Simulation summary

We ran DFT (PBE) on Pd3Ag [I4/mmm] and found that its electronic density of states near the Fermi level (within about 0.2 eV) is 1.240 states/eV per atom and its Fermi-surface average of vF is 2.579 10⁵ m/s.
When the (11-20) face of trigonal Al2AsGaSr [P3m1, no. 156] (4.2 Å film) is calculated with SevenNet-l3i5 (machine-learned potential), the specific surface energy is 0.5 J m-2.
When an isolated sheet of tetragonal CuO2Sn [P4mm, no. 99] (3 layers) is calculated with PBE+D3(BJ) (remark: doubtful), the workfunction is 5.1 eV.
We ran WC on a neutral N vacancy (site 8 of 8) in Mg4ZrSnSi2N8 [P1] (32-atom cell) (remark: doubtful: the moment doesn't fit the electron count, so bands are partly filled on this k-mesh) and found that its net spin magnetisation per cell is 0.525 μB and its largest atomic spin magnetic moment is 0.070 μB.
We ran r2SCAN meta-GGA on the (110) face of zinc-blende GeSi [F-43m, no. 216] (5.9 Å film, hydrogen-capped) and found that its computed direct gap Eg,dir is 1.782 eV.
We ran rev-vdW-DF2 on an isolated sheet of monoclinic GeSeSnTe [Pm, no. 6] (1 layer) and found that its cleaving energy is 0.4 J m-2.
We ran DFT (PBEsol) on hexagonal FePb3Pt2Th3 [P-6, no. 174] and found that its computed band-gap energy is 0.0 eV.
We ran DFT (PBEsol) on Ga4PAs2Sb [R3m] and found that its formation energy is -0.2 eV atom⁻¹.
When a neutral vacant Sn site (site 1 of 3) in trigonal Ge5Sn3 [P3m1, no. 156] (32-atom cell, Sn-rich) is calculated with DFT (PBE), the E_form is 2.1 eV.
We ran PET-OMat-S+D3(BJ) (machine-learned potential) on monoclinic Bi2Sb4Se6Te3 [C2/m, no. 12] and found that its volume per atom is 29 Å³ per atom.
When the (110) surface of galena (PbS) [Fm-3m] (8.3 Å film) is calculated with SevenNet-l3i5 (machine-learned potential), the specific surface energy is 0.2 J m-2.
When monoclinic Mo3SSe3Te4W [Pm, no. 6] is calculated with rev-vdW-DF2, the electron effective mass is 0.86 m0.
We ran PET-OMAD-S (machine-learned potential) on the (100) face of tetragonal CaGe2Zn2 [P4/nmm, no. 129] (8.5 Å film) and found that its specific surface energy is 0.8 J m-2.
When an In substitutional on Ti in pyrophanite (MnO3Ti) [R-3, no. 148] (1 in 8) is calculated with DFT (PBE), the substitutional energy is 5.1 eV.
When the (11-20) face of trigonal AlGaIn2P4 [P3m1, no. 156] (8.1 Å film) is calculated with DFT (PBE), the mean distance to the closest neighbouring atom is 2.418 angstrom, the film thickness (nucleus to nucleus) is 6.856 angstrom and the smallest interatomic separation is 2.308 angstrom.
We ran SCAN on Ag2InGaS4 [I-4] and found that its computed width of the largest electronic gap close to EF is 0.939 eV and its computed HOMO-LUMO gap is 0.939 eV.
When triclinic AgAlGa5Hf4Zn [P-1, no. 2] is calculated with DFT (PBEsol), the calculated density is 10.48 g/cm^3, the mean distance to the closest neighbouring atom is 2.731 angstrom, the a is 5.172 angstrom, the b lattice parameter is 5.186 angstrom, the c-axis lattice parameter is 9.052 angstrom and the avg. distance from Al to its 6 NNs is 2.603 angstrom.
Experimentally, bulk AgInO2 (3-layer polytype, R-3m) has a smallest direct gap of 3.0 eV (powder, diffuse reflectance). We ran HSEsol on the (11-20) face of 3R-AgInO2 (9.8 Å film) and found that its computed direct gap Eg,dir is 1.659 eV.
We ran PET-OMat-S+D3(BJ) (machine-learned potential) on a Sb substitutional on Se (site 1 of 3) in trigonal GaIn3Se3Te [P3m1, no. 156] (1 in 12) and found that its substitutional energy is 1.2 eV.
We ran DFT (PBEsol) on trigonal GeSi2 [P3m1, no. 156] and found that its computed band-gap energy is 0.4 eV.
When monoclinic Ge4O16Si2SnZr [Cm, no. 8] is calculated with DFT (PBE) (remark: doubtful: it includes the strain energy of another functional's geometry), the formation energy is -1.9 eV atom⁻¹.
We ran r2SCAN meta-GGA on tetragonal CNTi2 [I41/amd, no. 141] and found that its electronic density of states near the Fermi level (within about 0.4 eV) is 0.287 states/eV per atom.
We ran DFT-LDA on orthorhombic AlAs6InSc3Y [Pmm2, no. 25] and found that its electronic density of states near the Fermi level (within about 0.4 eV) is 0.253 states/eV per atom.
We ran WC on the (010) face of monoclinic CIrS4 [P21/c, no. 14] (8.5 Å film) and found that its electronic density of states near the Fermi level (within about 0.2 eV) is 0.322 states/eV per atom.
When triclinic AsGa3InP3 [P1, no. 1] is calculated with DFT-LDA, the mh* (harmonic average over directions) is 0.137 m0.
We ran PW91 on tetragonal AlCo2Nb [P4/mmm, no. 123] and found that its computed band-gap energy is 0.0 eV.
We ran DFT (PBEsol) on the (110) surface of CoCu2 [Fm-3m] (3.9 Å film) and found that its electronic density of states near the Fermi level (within about 0.2 eV) is 1.578 states/eV per atom, its near-EF spin polarization is -82.70 % and its largest atomic spin magnetic moment is 1.793 μB.
As measured, FeAl (Pm-3m) has a formation enthalpy of -12.2 kcal/mol (B2). We ran PET-OMat-S (machine-learned potential) on FeAl [Pm-3m] and found that its formation energy is -0.3 eV atom⁻¹.
When the (100) surface of Cd2HgSSe2 [Imm2] (6.4 Å film) is calculated with DFT (PBEsol) (remark: doubtful), the smallest interatomic separation is 2.484 angstrom.
We ran DFT (PBE) on the (100) face of orthorhombic GeO4Zr [Cmmm, no. 65] (9.9 Å film) and found that its specific surface energy is 0.8 J m-2.
We ran DFT (PBE) on a neutral vacant Ti site (site 2 of 2) in monoclinic KLaO6Ti2 [Cm, no. 8] (30-atom cell) and found that its mean outward relaxation of the nearest neighbours around the defect is 0.149 angstrom and its maximum host-atom displacement is 0.330 angstrom.
When monoclinic Mg5O6Zn [C2/m, no. 12] is calculated with PBEsol+D3(BJ), the computed width of the largest electronic gap close to EF is 3.413 eV and the computed HOMO-LUMO gap is 3.413 eV.